First-principles data

| Formula | Symmetry | Case | Functional | Average volume per atom [A^3/atom] | measured |
|---|---|---|---|---|---|
| Ca2BiCl | No. 166 | - | r2SCAN+rVV10 | 30.2 | - |
| LuInSe2 | No. 166 | - | r2SCAN+rVV10 | 27.1 | - |
| CeIn | P4/mmm | - | DFT (LDA) | 24.0 | - |
| NaZnAs | P4/nmm | - | DFT-r2SCAN | 20.2 | - |
| ZrBeB | No. 187 | - | DFT-r2SCAN | 11.8 | - |
| Li3LaAs2 | No. 164 | - | DFT-r2SCAN | 19.3 | - |
| TiIn | No. 123 | - | DFT-PBE | 19.3 | - |
| FeBi2 | Pnnm | no spin | DFT-r2SCAN | 22.5 | - |
| Li2TiF6 | P42/mnm | - | r2SCAN+rVV10 | 10.3 | volume 10.64 Å³/atom (diffraction) |
| A15 Mo3Os | No. 223 | - | DFT-r2SCAN | 15.3 | volume 15.33 Å³/atom (diffraction) |
| ScPt2Si | No. 63 | - | DFT-r2SCAN | 15.9 | - |
| CaCeHg2 | No. 225 | - | DFT-r2SCAN | 27.4 | - |
| scheelite zirconium germanate | - | - | DFT-r2SCAN | 10.5 | volume 10.41 Å³/atom (diffraction) |
| titanium tin carbide MAX phase | - | - | DFT-r2SCAN | 14.9 | - |
| Heusler Pd2HfAl | Fm-3m | - | DFT-r2SCAN | 16.3 | - |
| KNaTe | No. 194 | - | r2SCAN+rVV10 | 32.4 | KNaTe (Pnma): volume 33.78 Å³/atom (diffraction) |
| LiZnSb (lithium zinc antimonide) | No. 216 | - | DFT-r2SCAN | 20.4 | - |
| Ta4FeSi | No. 124 | - | DFT-r2SCAN | 16.0 | - |
| KAgTe | No. 194 | - | r2SCAN+rVV10 | 30.7 | - |
| BaAgP | No. 194 | - | DFT-r2SCAN | 26.2 | volume 25.76 Å³/atom (diffraction) |
| Y3Al | No. 194 | - | DFT-PBE | 27.2 | - |
| LaCuZnP2 | No. 156 | - | DFT-r2SCAN | 19.3 | - |
| calcite-type scandium borate | - | - | DFT-r2SCAN | 10.0 | volume 9.93 Å³/atom (diffraction) |
| NaNiH3 | No. 221 | - | DFT-r2SCAN | 7.8 | - |